Within SevenNet-l3i5+D3(BJ) (machine-learned potential), SnGeSi2O8 (Pm) (+0.75% biaxial strain in the (001) plane) is found to have a volume of 9.4 Å³/atom.
N2SiZn (P-6m2) (at 3 GPa) was studied in DFT-LDA, where its volume equals 10.9 Å³/atom.
Within GGA-PBEsol, Bi2CoFeO6 (R3) is found to have a volume of 11.4 Å³/atom.
Co2NiSn2Y (P-62m) was studied in GGA-PBE, where its volume equals 17.4 Å³/atom.
Cu2ZnZrSe4 (I-42m) was studied in GGA-PBE, where its volume equals 24.0 Å³/atom.
rock-salt ScAs (Fm-3m) was studied in GGA-PBEsol, where its volume equals 19.9 Å³/atom. Measurements on ScAs (Fm-3m) find a volume of 20.39 Å³/atom (diffraction).
Within GFN1-xTB (tight binding), Al2Ga5InN8 (I-4m2) is found to have a volume of 13.2 Å³/atom.
HfO4Zr (P-4m2) (+1.2% biaxial strain in the (100) plane) was studied in PET-MAD-S 1.6 (machine-learned potential), where its volume equals 11.4 Å³/atom.
Ag2AuSn (F-43m) was studied in LAK, where its volume equals 21.0 Å³/atom.
B6La (Pm-3m) was studied in AM05, where its volume equals 10.1 Å³/atom. Experimentally, it has a volume of 10.26 Å³/atom (diffraction).
Within GGA-PBE, MgPbSSe (R3m) is found to have a volume of 23.8 Å³/atom.
Within SevenNet-l3i5+D3(BJ) (machine-learned potential), As3Ga2In (P63mc) is found to have a volume of 24.8 Å³/atom.
Ti3Sb (Pm-3n) (-3% uniaxial strain along [110]) was studied in GGA-PBE, where its volume equals 17.7 Å³/atom. In the lab, unstrained Ti3Sb (Pm-3n) shows a volume of 17.76 Å³/atom (diffraction).
AgPtTa3W3 (Pmmm) was studied in r2SCAN+SOC, where its volume equals 16.6 Å³/atom.
Within GGA-PBE, half-Heusler BiMgNi (F-43m) (at 3 GPa) is found to have a volume of 19.8 Å³/atom.
Within GGA-PBEsol, CdCu2O4Sn (P-3m1) (+1.2% biaxial strain in the (0001) plane) is found to have a volume of 14.7 Å³/atom.
AgHfTi (I4mm) (-0.5% biaxial strain in the (100) plane) was studied in GGA-PBEsol, where its volume equals 18.1 Å³/atom.
NaCl-type AsZr was studied in PW91, where its volume equals 20.7 Å³/atom. When AsZr (P63/mmc) is measured, the volume is 20.16 Å³/atom (diffraction).
Within MACE-MPA-0 (machine-learned potential), TiW (Cmmm) is found to have a volume of 16.1 Å³/atom.
Within GGA-PBEsol, osbornite (NTi) (+2% biaxial strain in the (110) plane) is found to have a volume of 9.6 Å³/atom. Measurements on unstrained NTi (Fm-3m) find a volume of 9.51 Å³/atom (diffraction).
ReSnS2Te2 (Imm2) (+0.5% biaxial strain in the (100) plane) was studied in r²SCAN, where its volume equals 28.2 Å³/atom.
Within PBE+rVV10L, Pt5Ta3W2 (P4/mmm) is found to have a volume of 16.0 Å³/atom.
GaInN5Sc3 (I4mm) (+0.5% uniaxial strain along [001]) was studied in GGA-PBEsol, where its volume equals 11.2 Å³/atom.
Within GGA-PBEsol, CoNbRhRu (Pmmm) is found to have a volume of 13.4 Å³/atom.